DFT results

* HfN [P63/mmc]: r2SCAN meta-GGA elastic constant C33 597.6 GPa, elastic constant C44 128.0 GPa, Poisson's ratio (Voigt–Reuss–Hill average) 0.248, polycrystalline P-wave velocity 6.091 km/s, polycrystalline transverse sound velocity 3.526 km/s, θD from the mean sound velocity 516.1 K; vs measured: HfN (B1, Fm-3m): Debye temperature 421 K (calorimetric, computed per mole of metal atoms, not per mole of all atoms, low-temperature specific heat); HfN (Fm-3m): Poisson's ratio 0.28 (sound velocity)
* wurtzite CdTe [P63mc]: AM05 elastic constant C33 60.62 GPa, elastic constant C44 10.27 GPa, Poisson's ratio (Voigt–Reuss–Hill average) 0.344, polycrystalline P-wave velocity 3.054 km/s, polycrystalline transverse sound velocity 1.488 km/s, θD from the mean sound velocity 151.9 K; vs measured: CdTe (F-43m): Poisson's ratio 0.4; CdTe (cubic, F-43m): Debye temperature 160 K; CdTe (zincblende, F-43m): longitudinal speed of sound 3.4 km/s (300 K), transverse speed of sound 1.7 km/s (300 K)
* hcp Pd [P63/mmc]: GGA-PBE elastic constant C33 249.3 GPa, elastic constant C44 27.43 GPa, Poisson's ratio (Voigt–Reuss–Hill average) 0.402, polycrystalline P-wave velocity 4.307 km/s, polycrystalline transverse sound velocity 1.741 km/s, θD from the mean sound velocity 236.1 K; vs measured: Pd (Fm-3m): Poisson's ratio 0.39 (polycrystal, 295 K), longitudinal speed of sound 4.57 km/s (ultrasonic), Debye temperature 270 K (resistivity, high-temperature value, from about a third of theta to theta); Pd (fcc, Fm-3m): transverse speed of sound 1900 m/s
* SiGe [I-4m2]: GGA-PBE elastic constant C33 128.7 GPa, elastic constant C44 65.87 GPa, Poisson's ratio (Voigt–Reuss–Hill average) 0.199, HV (empirical estimate) 8.342 GPa, polycrystalline P-wave velocity 6.234 km/s, polycrystalline transverse sound velocity 3.820 km/s